DFT results

Ga7PAs4Sb2 (space group R3m) / r²SCAN / formation energy -0.36 eV/atom
Cd2Mg3ZnS6 (space group P1) / r²SCAN0 / calculated band gap 4.34 eV
palladium diantimonide (space group Pnnm) / HSE / volume 23.5 Å³/atom [measured: PdSb2 (Pa-3): volume = 22.45 Å³/atom (diffraction)]
CaNbNO2 (space group P4mm) / MACE-MPA-0 (machine-learned potential) / elastic constant C44 48.71 GPa / Poisson's ratio (Hill average) 0.304 / longitudinal speed of sound in a polycrystal 6.157 km/s / transverse speed of sound in a polycrystal 3.270 km/s / elastic Debye temperature 452.8 K
calcium sulphide (space group P63/mmc), +1% [11-20] uniaxial strain / BEEF-vdW / calculated band gap 2.75 eV [measured: unstrained CaS (Fm-3m): band gap = 4.4 eV (indirect)]
ZnIn3AsTe4 (space group P1) / SCAN+rVV10 / volume 32.1 Å³/atom
CsRbKP (space group F-43m) / PET-MAD-S 1.6+D3(BJ) (machine-learned potential) / longitudinal speed of sound in a polycrystal 2.524 km/s / transverse speed of sound in a polycrystal 0.827 km/s / elastic Debye temperature 86.27 K
HfTi3N2 (space group Imma) / r²SCAN / lowest optical phonon at the zone centre (negative if imaginary) 55.87 cm⁻¹
CuIn3P2Se2 (space group P-4m2) / B3LYP / calculated band gap 1.10 eV
Na3Ba2CaP2Sb (space group Amm2) / GGA-PBEsol / lowest optical phonon at the zone centre (negative if imaginary) 61.47 cm⁻¹
antiperovskite Sr3SnO, -1.6% [001] uniaxial strain / optPBE-vdW / calculated band gap 0.00 eV
PtSnS (space group Pca21) / HSE / electron effective mass 0.21 m_e
ordered Mg0.5Cd0.5O (space group R3m), biaxially strained by +2.4% in the (0001) plane / rVV10 / energy relative to the unstrained cell 7.956 meV/atom / mean in-plane stress, positive in tension 3.671 GPa
Y2Sc2Si2N (space group I4/mmm) / PET-OMat-S (machine-learned potential) / formation energy -1.12 eV/atom
Mo2RuIr5Al4 (space group I4/mmm) / PET-MAD-S 1.6 (machine-learned potential) / lowest optical phonon at the zone centre (negative if imaginary) -106.6 cm⁻¹
CaAu2InS4 (space group I-42m) / GGA-PBEsol / volume 21.1 Å³/atom
LaCdGa2Al (space group I-4m2) / PET-OMat-S (machine-learned potential) / lowest optical phonon at the zone centre (negative if imaginary) 47.33 cm⁻¹
K2PdO3 (space group C2/m) / BLYP (remark: doubtful: it includes the strain energy of another functional's geometry) / formation energy -1.03 eV/atom
BaNiZnAs2 (space group I-4m2) / PBEsol+DMFT / largest lasting moment of a d shell in the paramagnet 0.155 μB / largest instantaneous moment of a d shell 1.012 μB / mass enhancement of the quasiparticles 1.360
MnNbPt2 (space group P4/mmm) / r²SCAN+rVV10 / volume 15.1 Å³/atom
ZrTiNb2N2 (space group Pm) / HSE / density of states within about 0.2 eV of the Fermi level 0.260 states/eV per atom
Mg2Ag4Si2SeS7 (space group Pm) / GGA-PBEsol / mean electronic relative permittivity 6.256 / long-wavelength refractive index (mean over directions) 2.501
tin(II) chloride (space group C2/m) / rVV10 / calculated smallest direct gap 2.335 eV [measured: SnCl2 (Pnma): band gap = 3.9 eV (300 K, diffuse reflectance)]
AgAl (space group Pm) / MACE-MPA-0 (machine-learned potential) / volume 16.8 Å³/atom [measured: AgAl (R-3m): volume = 17.18 Å³/atom (diffraction)]
Hf2ZnCu (space group P4/mmm) / LDA+SOC / density of states within about 0.2 eV of the Fermi level 1.120 states/eV per atom / mean Fermi velocity 2.113 10⁵ m/s
dicalcium pyrophosphate (space group C2/m) / TPSS (remark: doubtful: it includes the strain energy of another functional's geometry) / formation energy -2.79 eV/atom [measured: Ca2P2O7 (beta, P41): formation enthalpy = -3338.8 kJ/mol (298 K)]
2H-elemental silver, biaxially strained by +2% in the (11-20) plane / EAM (force field) / energy relative to the unstrained cell 6.465 meV/atom / mean in-plane stress, positive in tension 3.069 GPa
Hf2IrPd (space group I4/mmm) / GGA-PBEsol / density of states within about 0.2 eV of the Fermi level 0.784 states/eV per atom / mean Fermi velocity 4.915 10⁵ m/s
ordered CGe0.4Si0.6 (space group R3m) / LDA / volume 11.0 Å³/atom
NaSrSeCl (space group R3m) / MS2 / calculated band gap 3.26 eV
GaInAsSb (space group P3m1), biaxially strained by -0.75% in the (11-20) plane / PET-MAD-S 1.6 (machine-learned potential) / volume 28.4 Å³/atom
CsMgTlF4 (space group I4mm) / PET-MAD-S 1.6 (machine-learned potential) / formation energy -3.07 eV/atom